| formula | symmetry | system | experiment | functional | remark | result |
|---|---|---|---|---|---|---|
| F₂HIn | P6₃/mmc, No. 194 | - | - | HSE06 hybrid DFT | doubtful: two programs disagree under PBEsol | Poisson's ratio (Hill) 0.424; polycrystalline shear wave velocity 0.999 km s⁻¹; θ_D from elastic constants 124.9 K |
| HgIn₂Pt₃ | P4/mmm, No. 123 | +4.5% equibiaxial strain in (001) | - | r2SCAN meta-GGA | doubtful | strain-induced change in total energy 5.044 meV per atom |
| hexagonal tricobalt nitride | - | - | - | HSE06 hybrid DFT | - | D(E) averaged from about 0.2 eV below to about 0.2 eV above E_F 0.094 states/eV per atom; spin polarization around the Fermi energy 35.79 %; max. atomic spin moment m_s 1.476 Bohr magnetons |
| Mg3Cd2Zn3S8 | Cm | at 12 GPa | - | DFT-LDA | - | conduction-band effective mass 0.20 mₑ |
| B₂NP | - | 2D sheet | - | r2SCAN meta-GGA | without LO-TO splitting | highest Γ-point phonon frequency 1182 cm⁻¹ |
| As₈CdZn | P1̄, No. 2 | - | - | r2SCAN-L | - | D(E) averaged from about 0.2 eV below to about 0.2 eV above E_F 0.058 states/eV per atom |
| chrysene (C₁₈H₁₂) | - | pressurized to 1.5 GPa | - | DFT-LDA | - | harmonic mean of the directional hole effective masses 1.705 mₑ |
| rock-salt cadmium oxide | - | - | - | rev-vdW-DF2 | doubtful: two programs disagree under rev-vdW-DF2 | Poisson's ratio (Hill) 0.342 |
| NiPtRu₄ | Pm, No. 6 | - | - | MACE-MPA-0 (machine-learned potential) | - | formation energy 0.1 eV/atom |
| Al4CO4 | Cmc21 | - | a = 5.76, b = 8.537, c = 9.121 Å (diffraction, on the paper's own axes) | r2SCAN meta-GGA | - | unit cell dimension a 5.735 Å; cell parameter along the b axis 8.533 Å; length of lattice vector c 9.090 Å; density 2.746 g/cm^3; mean distance to the closest neighbouring atom 1.799 Å |
| La₄O₈Pt | Cmmm, No. 65 | - | - | r2SCAN meta-GGA | doubtful | harmonic mean of the directional hole effective masses 9.234 mₑ |
| BrIO₈Rb₂ | I4̄m2, No. 119 | pressurized to 7.5 GPa | - | HSE06 hybrid DFT | - | computed energy gap 4.7 eV |
| AlInO₃ | R3c, No. 161 | using the BiAlO₃ cell parameters | - | DD-r2SCANH | - | computed energy gap 4.4 eV |
| FeSe₂Tl | C2/m, No. 12 | -3% strain along [010], no Poisson relaxation | - | r2SCAN meta-GGA | not the ground state; doubtful | D(E) averaged from about 0.2 eV below to about 0.2 eV above E_F 0.711 states/eV per atom; strain-induced change in total energy 7.856 meV per atom; uniaxial normal stress (compression negative) -3.481 GPa |
| Cl₅La₂Na₂Sb | I4/mmm, No. 139 | pressurized to 1 GPa | - | revPBE0 | - | computed energy gap 1.0 eV |
| Ag₃Co₄ | R3̄m, No. 166 | +0.75% [112̄0] uniaxial strain | - | EAM (force field) | - | strain-induced change in total energy 0.317 meV per atom; uniaxial normal stress (compression negative) 0.979 GPa |
| C₄GeS₂SiTi₈ | Imm2, No. 44 | - | - | vdW-DF3-opt2 | - | D(E) averaged from about 0.4 eV below to about 0.4 eV above E_F 0.380 states/eV per atom |
| Pt₅Re | P6̄2m, No. 189 | - | - | r2SCAN meta-GGA | - | D(E) averaged from about 0.2 eV below to about 0.2 eV above E_F 1.189 states/eV per atom |
| RbScTe2 | P63/mmc | - | - | GGA-PBEsol | - | K_0 33 GPa |
| H₂I₄LaY | C2/m, No. 12 | - | - | r2SCAN+D3(BJ) | - | mean atomic volume 28 Å^3/atom |
| AlPd₇ | I4/mmm, No. 139 | -0.8% equibiaxial strain in (001) | - | r2SCAN meta-GGA | - | mean atomic volume 15 Å^3/atom |
| arsenic trisulfide | P2₁/m, No. 11 | using the Sb₂S₃ cell parameters | unstrained As2S3 (amorphous): optical gap 2.28 eV (300 K, photon energy where absorption coefficient is 100 cm-1, optical absorption) | r2SCAN+D3(BJ) | - | computed energy gap 0.6 eV |
| GaGeP | P3m1 | - | - | GGA-PBEsol | - | conduction-band effective mass 0.16 mₑ |
| CsVCl6 | C2/m | - | - | LDA+SOC | doubtful: it relaxed to a cell whose proportions differ from the given one's by over 8% | harmonic mean of the directional hole effective masses 1.253 mₑ; ΔE (vs. R3̄m phase) -1.98 meV per atom |